First-principles data

CuSe3Br (#53)
functional: OFR2
G_iso: 11.2 GPa
orientation-averaged Young's modulus: 28.8 GPa
orientation-averaged Poisson's ratio: 0.283
c11: 77.0 GPa
c12: 11.8 GPa
c13: 23.0 GPa

rock-salt CsH (Fm-3m)
functional: PBE0
G_iso: 7.08 GPa
orientation-averaged Young's modulus: 17.1 GPa
orientation-averaged Poisson's ratio: 0.204
c11: 22.6 GPa
c12: 3.1 GPa
c13: 3.1 GPa

rock-salt YS
functional: DFT (LDA)
G_iso: 50.7 GPa
orientation-averaged Young's modulus: 132 GPa
orientation-averaged Poisson's ratio: 0.302
c11: 278 GPa
c12: 27.8 GPa
c13: 27.8 GPa
experiment: shear modulus 48.9 GPa (from the elastic constants, on a single crystal), Young's modulus 125.5 GPa (single crystal, isotropic average of ultrasonic single-crystal elastic constants), Poisson's ratio 0.284 (NaCl type, polycrystal), C11 250 GPa, C12 20 GPa

Al2Co3Si3O12 (#230)
functional: DFT-PBEsol
G_iso: 85.9 GPa
orientation-averaged Young's modulus: 222 GPa
orientation-averaged Poisson's ratio: 0.294
c11: 298 GPa
c12: 120 GPa
c13: 120 GPa

tetragonal GaAgS2
functional: AM05
G_iso: 23.2 GPa
orientation-averaged Young's modulus: 62.5 GPa
orientation-averaged Poisson's ratio: 0.348
c11: 90.7 GPa
c12: 60.0 GPa
c13: 58.3 GPa
experiment: shear modulus 19 GPa, Young's modulus 52 GPa, Poisson's ratio 0.37, C11 87.9 GPa (tetragonal, single crystal, 298 K), C12 58.4 GPa (tetragonal, single crystal, 298 K), C13 59.2 GPa (tetragonal, single crystal, 298 K)

AlNb2C MAX phase (#194)
functional: revPBE
G_iso: 113 GPa
orientation-averaged Young's modulus: 278 GPa
orientation-averaged Poisson's ratio: 0.226
c11: 306 GPa
c12: 87.2 GPa
c13: 112 GPa
experiment: shear modulus 117 GPa (polycrystal, ultrasonic speeds of sound), Young's modulus 286 GPa, Poisson's ratio 0.21 (polycrystal, ultrasonic speeds of sound)

Fe5Eu3O12 garnet
functional: DFT-PBE
G_iso: 54.6 GPa
orientation-averaged Young's modulus: 143 GPa
orientation-averaged Poisson's ratio: 0.312
c11: 198 GPa
c12: 91.6 GPa
c13: 91.6 GPa
experiment: shear modulus 74.5 GPa (garnet, 298 K, Hill average of single-crystal stiffnesses), Young's modulus 192.6 GPa (garnet, 298 K, Hill average of single-crystal stiffnesses), Poisson's ratio 0.293 (garnet, 298 K, Hill average of single-crystal stiffnesses), C11 251 GPa (garnet, single crystal, 300 K), C12 107 GPa (garnet, single crystal, 300 K)